Computed values

Within r2SCAN+rVV10, KLi₂Sb [Pmmn] is found to have an E_f of -0.7 eV/atom. Within r2SCAN+D4, F₃NbS [Imm2] is found to have an E_f of -2.6 eV/atom. When AlCo2Ti (Fm-3m) is measured, the formation enthalpy is -220 kJ/mol (powder, 298 K, high-temperature direct synthesis calorimetry). Within DFT-r2SCAN, L21 AlCo₂Ti is found to have an E_f of -0.6 eV/atom. AuO₂Rb [Cmcm] was studied in DFT-r2SCAN, where its E_f equals -0.9 eV/atom. AgAs₂Ca₂Na [Pmc2₁] was studied in DFT-HSE06, where its E_f equals -0.9 eV/atom. CuH₂N [Cmcm] was studied in optB86b-vdW, where its E_f equals -0.1 eV/atom. Fe2P-type dimanganese phosphide [P6̄2m] was studied in DFT-r2SCAN, where its E_f equals -0.5 eV/atom. Within r2SCAN+rVV10, BaBr₃I₃ [Fmm2] is found to have an E_f of -1.0 eV/atom. Within DFT-r2SCAN, CSnTh₃ [Cmcm] is found to have an E_f of -0.5 eV/atom. Within DFT-r2SCAN, ILa₂P [P3̄m1] is found to have an E_f of -1.6 eV/atom. Within DFT-r2SCAN, AlLi₃Pt₄ [P6̄m2] is found to have an E_f of -0.7 eV/atom. AlGaPt [F4̄3m] was studied in DFT-r2SCAN, where its E_f equals -0.8 eV/atom.